Simulation summary

[hybrid DFT (HSE06)] B5As3S3 (space group Cc): computed smallest direct gap = 2.22 eV, computed band gap including spin-orbit coupling = 2.10 eV
[hybrid DFT (HSE06)] CuSbF6 (space group R-3): computed smallest direct gap = 0.74 eV, computed band gap including spin-orbit coupling = 0.72 eV
[hybrid DFT (HSE06)] Sr3GeI2 (space group C2/m): computed smallest direct gap = 1.10 eV
[hybrid DFT (HSE06)] AlBeHgCuTe4 (space group I-4): computed smallest direct gap = 1.75 eV, computed band gap including spin-orbit coupling = 1.51 eV
[hybrid DFT (HSE06)] KTh2P3O12 (space group C2/c): computed smallest direct gap = 7.03 eV, computed band gap including spin-orbit coupling = 7.05 eV
[hybrid DFT (HSE06)] KBa2YC4N8 (space group P422): computed smallest direct gap = 3.31 eV, computed band gap including spin-orbit coupling = 3.10 eV
[hybrid DFT (HSE06)] InCd3CuS5 (space group P1): computed smallest direct gap = 1.43 eV, computed band gap including spin-orbit coupling = 1.43 eV
[DFT (r2SCAN)] Sc2Te3 (space group P-31c): computed smallest direct gap = 0.67 eV
[hybrid DFT (HSE06)] orthorhombic CaHfO3 (space group Pnma): computed smallest direct gap = 6.15 eV, computed band gap including spin-orbit coupling = 6.09 eV, crystal density = 6.96 g/cm³, ΔE vs. competing phases = -34 meV per atom
[hybrid DFT (HSE06)] AlNdSrBaSe5 (space group Fmmm) (remark: 4f levels left out): computed smallest direct gap = 1.86 eV, computed band gap including spin-orbit coupling = 1.85 eV
[hybrid DFT (HSE06)] triclinic CuWO4 (space group P-1): computed smallest direct gap = 3.59 eV
[hybrid DFT (HSE06)] HfBaN2 (space group P6_3/mmc): computed smallest direct gap = 1.30 eV, computed band gap including spin-orbit coupling = 0.57 eV [experiment: HfBaN2 (P4/nmm): smallest direct gap 2.18 eV (298 K, diffuse reflectance), band gap 2.17 eV (polycrystal, optical absorption edge)]
[hybrid DFT (HSE06)] SmPaO4 (space group R-3m) (remark: 4f levels left out): computed smallest direct gap = 5.07 eV
[hybrid DFT (HSE06)] In2Ca9O12 (space group P1): computed smallest direct gap = 4.57 eV
[hybrid DFT (HSE06)] post-perovskite IrCaO3: computed smallest direct gap = 0.72 eV
[hybrid DFT (HSE06)] YZnPO8S (space group I-4m2): computed smallest direct gap = 5.84 eV
[hybrid DFT (HSE06)] UInTlS3 (space group Cmcm): computed smallest direct gap = 0.90 eV
[hybrid DFT (HSE06)] ZrCl2 (space group P63/mmc): computed smallest direct gap = 2.06 eV
[hybrid DFT (HSE06)] CaBaRbH3S (space group P4/nmm): computed smallest direct gap = 3.77 eV, computed band gap including spin-orbit coupling = 3.71 eV
[HSE06+D3] SrNa3Cs4SbTe3 (space group C2/m): computed smallest direct gap = 2.22 eV, computed band gap including spin-orbit coupling = 2.10 eV, crystal density = 4.22 g/cm³, ΔE vs. competing phases = 37 meV per atom
[hybrid DFT (HSE06)] TiGa2Sr2Ba2TeO12 (space group R-3m): computed smallest direct gap = 2.65 eV
[hybrid DFT (HSE06)] Cu2Sr8Li2NaSi4Cl5 (space group P2/m): computed smallest direct gap = 0.32 eV
[hybrid DFT (HSE06)] MoNa2Te4O12 (space group C2/c): computed smallest direct gap = 3.73 eV, computed band gap including spin-orbit coupling = 3.67 eV
[hybrid DFT (HSE06)] NiAs-type BaO (space group P6_3/mmc): computed smallest direct gap = 3.91 eV, computed band gap including spin-orbit coupling = 3.65 eV [experiment: BaO (Fm-3m): band gap 4.2 eV (single crystal); BaO (NaCl type, Fm-3m): smallest direct gap 3.98 eV (single crystal, 2 K, direct gap at X point)]